Computed values

HSE06 hybrid DFT gives In6Ga6S6TeSe5 (space group P31m) a calculated E_gap of 1.4 eV. HSE06@PBE predicts that a (110) slab of orthorhombic tridymite (SiO2) (space group C2221) (4.4 Å slab) has a calculated E_gap of 7.4 eV. In experiments on bulk SiO2 (phase not stated), the band gap is 9.0 eV (indirect). HSE06@PBE predicts that BaSr2Sn3O9 (space group P-3m1) has a calculated E_gap of 2.6 eV. PBE+D3(BJ) predicts that the wurtzite GeC(10-10) surface (space group P63mc) (H-passivated thin film, t = 14.1 Å) has a calculated E_gap of 2.5 eV. HSE06@PBE predicts that HfSiO4 (space group P2) has a calculated E_gap of 6.4 eV. In experiments on HfSiO4 (amorphous), the band gap is 6.0 eV. HSE03 predicts that the (11-20) surface of CaZnO2 (space group R-3m) (8.0 Å film) has a calculated E_gap of 2.5 eV. HSE06+D4 gives the (11-20) surface of CuInPI (space group R3m) (10.3 Å film) a calculated E_gap of 1.8 eV. AM05 gives a sheet of ZrPI (space group P3m1) (2 layers) a calculated E_gap of 0.5 eV. DFT (PBEsol) gives the NaCl-type AgCl(001) surface (16.3 Å slab) a calculated E_gap of 0.8 eV. Measurements on bulk AgCl (Fm-3m) find a band gap of 3.2 eV (indirect). PBE0@PBE predicts that the HfSiC2(11-20) surface (space group R3m) (9.9 Å slab) has a calculated E_gap of 2.2 eV. HSE06 hybrid DFT gives the BeZn2SSe2(11-20) surface (space group P3m1) (5.7 Å slab) a calculated E_gap of 3.1 eV. B3LYP gives Si2GeO6 (space group C222) a calculated E_gap of 6.6 eV. GLLB-SC predicts that a (110) thin film of HgS (around 10 Å in thickness) has a calculated E_gap of 1.3 eV. DFT-LDA gives the YScInN3(010) surface (space group Imm2) (9.4 Å slab) a calculated E_gap of 1.1 eV. HSE06@PBE predicts that an atomically thin sheet of BiSbSeTe2 (space group R3m) (2 monolayers) has a calculated E_gap of 0.8 eV. RPBE predicts that the (110) surface of rutile TiO2 (space group P42/mnm) (13.1 Å film) has a calculated E_gap of 2.1 eV. Experiment gives bulk TiO2 (rutile, P42/mnm) a band gap of 3.05 eV (298 K). HSE06@PBE predicts that baddeleyite-type TaNO has a calculated E_gap of 3.3 eV. Experimentally, it has a band gap of 2.5 eV (approximate value). DFT (PBE) predicts that In2GaAl3P6 (space group P31m) has a calculated E_gap of 1.5 eV. PBE0@PBE gives the ZnSiN2(11-20) surface (space group P3m1) (7.7 Å slab) a calculated E_gap of 3.2 eV. PBE+D3 gives the (11-20) surface of MgGeN2 (space group P3m1) (8.0 Å film) a calculated E_gap of 0.9 eV. Measurements on MgGeN2 (Pna21) find a band gap of 4.28 eV (film, optical transmittance). HSE06 hybrid DFT gives 2H-SnS2 (space group P-3m1) a calculated E_gap of 2.3 eV. Experimentally, it has a band gap of 2.31 eV. GW (G0W0@PBE) gives SnSiO4 (space group Pmn21) a calculated E_gap of 3.6 eV. DFT-LDA predicts that ordered Sc0.25Ga0.75N (space group Pm-3m) has a calculated E_gap of 0.0 eV. DFT-LDA gives a (110) film of NaYAgIn (about 8 Å thick, with Tl for the outermost In) a calculated E_gap of 0.0 eV. DFT-LDA gives the (110) surface of LaSO (space group Cmce) (5.4 Å film) a calculated E_gap of 1.9 eV. In the lab, bulk LaSO (Cmce) shows a band gap of 2.56 eV (powder, diffuse reflectance). PBE0 predicts that ordered Na0.5Li0.5NbO3 (space group R3) has a calculated E_gap of 5.3 eV. HSE06 hybrid DFT predicts that the (100) surface of InGaAlAs3 (space group Imm2) (6.2 Å film) has a calculated E_gap of 0.9 eV. PBE0@PBE predicts that Cs2Te3 (space group Cmc21) has a calculated E_gap of 1.6 eV. DFT (PBEsol) gives a (100) thin film of SrSnP (≈9-Å-thick layer, indices in the ordered crystal's lattice basis) a calculated E_gap of 0.0 eV. DFT (PBEsol) gives the CoCu3(11-20) surface (space group R-3m) (3.7 Å slab) a calculated E_gap of 0.0 eV. DFT (PBEsol) predicts that the rocksalt HfN(001) surface (15.9 Å slab) has a calculated E_gap of 0.0 eV. In the lab, bulk HfN (Fm-3m) shows a band gap of 0 eV (a metal, no gap). DFT (PBEsol) predicts that the (101) surface of CuBi2 (space group I4/mcm) (8.8 Å film) has a calculated E_gap of 0.0 eV.